- Ni2Cu13 [P-1, triclinic], (001) facet, d_slab = 13.9 Å: r²SCAN calculated band gap 0.00 eV
- TiMo [Pmmn, orthorhombic], neutral Ti on the Mo site (8-fold site), Ti-rich case, periodic cell with 32 atoms: r2SCAN+SOC (remark: doubtful: it includes the strain energy of another functional's geometry) formation energy E_f 0.29 eV
- MnAsS4, Ge at the As position in a sheet, 1 of 6 replaced: PBEsol+DMFT largest local d moment surviving at long times in the paramagnet 2.567 μ_B, largest instantaneous d-electron local moment 2.917 μ_B
- NbMo2CrN4 [P3m1, trigonal]: PBEsol electronic DOS in a window of about ±0.4 eV centered on the Fermi energy 0.504 states/eV per atom
- Ti2SiWC4 [Cm]: r2SCAN+rVV10 electronic DOS in a window of about ±0.4 eV centered on the Fermi energy 0.281 states/eV per atom
- Sn5Ge9Si2 [Cm], neutral Sn-on-Ge antisite (site 7 of 9), 48-atom cell, from the pure elements: LDA formation energy E_f 0.01 eV
- Cs2Cd2SPo2 [C2/m, monoclinic], (010) facet, d_slab = 7.1 Å: r²SCAN VBM depth below vacuum 4.45 eV
- TaNiSi [Pnma, orthorhombic]: r²SCAN bulk modulus B 238 GPa
- h-yttrium indate, Au at the In position, 1 of 6 replaced: r2SCAN+rVV10 substitution energy E_sub 4.99 eV
- ordered Mg0.4Cd0.2Hg0.4Te [C222, orthorhombic]: r²SCAN harmonic average of the effective mass of holes over crystal directions 0.229 mₑ, alloy formation enthalpy from the I-4m2 parent compounds Mg2Cd3Te5 and Mg2Hg3Te5 1.784 meV per atom
- ordered Hf1.75Ti0.25Ir [Imma, orthorhombic], pair arrangement: intermediate: HSE06 (remark: doubtful: it includes the strain energy of another functional's geometry) pair association energy (negative favors association) -0.043 eV
- Ga3PAs2 [C2, monoclinic]: r²SCAN E_form -0.47 eV/atom
- Mg4La2AuAg [Amm2, orthorhombic]: HSE12s electronic DOS in a window of about ±0.4 eV centered on the Fermi energy 0.532 states/eV per atom
- Nb2W8Mo [C2/m, monoclinic], (001) facet, d_slab = 20.5 Å: vdW-DF3-opt2 electronic DOS in a window of about ±0.2 eV centered on the Fermi energy 0.625 states/eV per atom
- Zr2PtPdGa2 [P-6m2, hexagonal], (11-20) facet, d_slab = 11.2 Å: HSE06 calculated band gap 0.00 eV
- double perovskite lanthanum zinc titanate, Se at the O position (site 3 of 3), 1 of 24 replaced: PBEsol calculated largest gap near E_F 2.569 eV, calculated energy gap between occupied and unoccupied states 2.569 eV; vs measured: undoped La2ZnTiO6 (P21/c): band gap = 3.9 eV (powder, diffuse reflectance)
- SrGeP2O8 [C2/m, monoclinic]: HSE06 calculated largest gap near E_F 6.476 eV, calculated energy gap between occupied and unoccupied states 6.476 eV
- L11 PtCu, Sn at the Pt position, 25% Sn substitution: PBEsol electronic DOS in a window of about ±0.4 eV centered on the Fermi energy 0.325 states/eV per atom
- FrTl2Cl3 [I4/mmm, tetragonal], (100) facet, d_slab = 7.0 Å: HSE06 calculated band gap 3.67 eV
- Fr4RbBr5 [Immm]: SCAN+rVV10 (remark: doubtful: it includes the strain energy of another functional's geometry) E_form -2.07 eV/atom
- CoPd2PtNi8B4 [Cm, monoclinic]: PBEsol volume 9.9 A^3/atom
- Pt3Sn [P6_3/mmc, hexagonal], (0001) facet, d_slab = 6.9 Å: vdW-DF2 work function 5.23 eV
- ordered Ga2Se1.5Te1.5 [Cm, monoclinic], (010) facet, d_slab = 4.0 Å: PET-OMAD-S (machine-learned potential) surface energy σ 0.26 J/m²
- Sc5Au4In [P4/mmm, tetragonal]: rMS-RPBEl electronic DOS in a window of about ±0.2 eV centered on the Fermi energy 0.635 states/eV per atom
- Ba4Rh2AuZn [P-6m2, hexagonal], (11-20) facet, d_slab = 6.8 Å: PET-OMat-S (machine-learned potential) surface energy σ 0.42 J/m²
- Sc5IrNi4 [P4/mmm, tetragonal], (101) facet, d_slab = 9.2 Å: vdW-DF-cx (remark: doubtful: it includes the strain energy of another functional's geometry) surface energy σ 2.45 J/m²
- Zn2GaPN4 [I-4, tetragonal], (100) facet, d_slab = 8.9 Å: r²SCAN surface energy σ 2.94 J/m²
- ordered Ga1.5Al0.5Se0.5Te2.5 [Cm, monoclinic], As at the Te position (site 2 of 5), 1 of 15 replaced: r²SCAN a 13.79 Å, b lattice parameter 4.096 Å, unit-cell parameter c 12.15 Å, mean dopant–neighbour distance over the 3 closest atoms 2.431 Å, change in average atomic volume -1.806 %
- CaRhSb2 [P4/nmm, tetragonal], (100) facet, d_slab = 8.6 Å: vdW-DF3-opt1 work function 4.07 eV
- RhAu8 [I4/mmm, tetragonal], (110) facet, d_slab = 12.1 Å: PBEsol work function 5.26 eV
- Hf2Co3Al [P6_3/mmc, hexagonal], (10-10) facet, d_slab = 4.3 Å: HSE06 calculated band gap 0.00 eV
- Mg2NiGa3 [Cmcm], (010) surface, 12.7 Å film: PBEsol electronic DOS in a window of about ±0.2 eV centered on the Fermi energy 0.435 states/eV per atom